DFT results

beta-scandium by SevenNet-0 (machine-learned potential) -> elastic stiffness c11 39.02 GPa, elastic stiffness c12 43.29 GPa, elastic stiffness c44 12.44 GPa
TaMnB₄ in R3m, biaxially strained by -2% in the (0001) plane by MACE-MPA-0 (machine-learned potential) -> cell volume per atom 9 Å3/atom
Ti₂TaWCo₈ in R3m, biaxially strained by +1% in the (0001) plane by EAM (force field) -> E_strain 2.493 meV/atom, average in-plane stress (tensile positive) 2.977 GPa
B3 aluminium arsenide by PBEsol (remark: without LO-TO splitting) -> ω_max(Γ) 354 cm^-1 [experimental value: highest zone-centre phonon 363 cm⁻¹ (zinc blende, Raman)]
SnSiC₂ in P3m1 by PBEsol -> elastic stiffness c13 63.96 GPa, elastic stiffness c33 415.1 GPa, elastic stiffness c44 94.80 GPa
Na₆CSe in P-6m2, lattice fixed to that of Na₆CTe by revTPSS -> calculated bandgap energy 0.0 eV
Cu in I4/mmm by EAM (force field) (remark: doubtful: it relaxed to a cell whose proportions differ from the given one's by over 8%) -> cell volume per atom 12 Å3/atom [experimental value: Cu (Fm-3m): volume 11.81 Å³/atom (diffraction)]
Ga₄Te₂SeS in P3m1 by PBEsol0 -> calculated direct band gap 1.424 eV
Ru₆Ge₂Si in P-6, biaxially strained by -1% in the (0001) plane by r2SCAN -> density of electronic states g(E) within roughly 0.2 eV on either side of the Fermi level 0.717 states/eV per atom
Ca₄PdO₆ in R-3c, biaxially strained by -3.6% in the (0001) plane by PET-MAD-S 1.6 (machine-learned potential) -> E_strain 23.79 meV/atom, average in-plane stress (tensile positive) -8.894 GPa
GeC₃O₈ in C2 by HSE06@PBE -> calculated direct band gap 6.034 eV
ScZn2S3F in P-6m2 by PET-MAD-S 1.6 (machine-learned potential) -> minimum optical phonon frequency ω_min at the Γ point (imaginary modes negative) 59.32 cm^-1
zinc difluoride (ZnF₂) in Fm-3m by SevenNet-0 (machine-learned potential) -> cell volume per atom 11 Å3/atom [experimental value: ZnF2 (P42/mnm): volume 11.56 Å³/atom (diffraction)]
PdTe2 in P-3m1, at 6 GPa by PBEsol (remark: doubtful) -> Fermi-surface average of vF 6.845 10⁵ m/s
hafnium zirconate (HfZrO₄) in P-4m2 by revPBE -> cell volume per atom 12 Å3/atom
InGa₂AlO₆ in R3, +1.5% axial strain in the [1-100] direction by PBEsol -> cell volume per atom 10 Å3/atom
Al₂Ru in Fm-3m by PET-OMat-S (machine-learned potential) -> cell volume per atom 17 Å3/atom
TiCrIr₂B₂ in P-62m by PBE -> maximum atom-resolved spin moment 0.880 μ_B
Zr₂TaNbN₄ in Pmm2, (001) in-plane biaxial strain of +2%, no out-of-plane cell relaxation by PET-MAD-S 1.6 (machine-learned potential) -> E_strain 16.53 meV/atom, average in-plane stress (tensile positive) 11.43 GPa
KAgF₂ in P-3m1 by LDA -> cell volume per atom 15 Å3/atom
alpha-germanium monoselenide, +0.75% axial strain in the [001] direction by rSCAN -> CBM effective mass 0.25 mₑ
titania (TiO₂) in Fd-3m by PBEsol -> ΔHf -3.0 eV/atom [experimental value: TiO2 (phase not stated): formation enthalpy -939.7 kJ/mol (298.15 K)]
TaTi₃Si₄ in Pmmm, biaxially strained by +0.8% in the (001) plane by PBE -> density of electronic states g(E) within roughly 0.2 eV on either side of the Fermi level 0.630 states/eV per atom, E_strain 0.716 meV/atom, average in-plane stress (tensile positive) 1.257 GPa
Ga₂TiO₅ in C2/c, +0.8% axial strain in the [010] direction by PET-MAD-S 1.6 (machine-learned potential) -> cell volume per atom 10 Å3/atom